In experiments on SiO2 (P3221), the volume is 12.54 Å³/atom (diffraction). With MACE-MPA-0 (machine-learned potential), we obtain for α-quartz SiO2 [P3_221, No. 154] a cell volume per atom of 13 Å3/atom.
With WC, we obtain for the (11-20) surface of CrPtTe2 [P-3m1] (8.3 Å film) (remark: doubtful: it includes the strain energy of another functional's geometry) a specific surface energy of 0.6 J/m^2.
Calculations on O at the N position in rock-salt HfN (1 in every 27 substituted) with GGA-PBE yield a unit cell dimension a of 4.535 Å, a doped-site bond distance d_avg, averaged over the 6 nearest neighbours of 2.345 Å and an atomic volume change ΔΩ/Ω0 of 0.096 %.
With MACE-MPA-0 (machine-learned potential), we obtain for the (010) facet of α-PbF2 (5.8 Å slab) a specific surface energy of 0.3 J/m^2.
Calculations on the (11-20) facet of TaNbCN [P3m1, No. 156] (6.0 Å slab) with GGA-PBEsol yield an electron work function of 4.2 eV.
Calculations on C at the N position (next to 4 Ga) in InGa2N3 [P6_3mc, No. 186] (dopant: C, 5.56%) with GGA-PBEsol (remark: doubtful) yield a total magnetic moment per cell of 0.005 Bohr magnetons and a largest atomic spin magnetic moment of 0.013 Bohr magnetons.
In experiments on BN (cubic, F-43m), the electron affinity is -0.3 eV. Calculations on a 2D form of BN [P-6m2, No. 187] (number of layers: 4) with rVV10 (remark: doubtful) yield a conduction band minimum below the vacuum level of 1.6 eV.
With GGA-PBEsol, we obtain for a sheet of Janus PtSSe [P3m1] (2 layers) a computed minimum direct energy gap of 0.850 eV.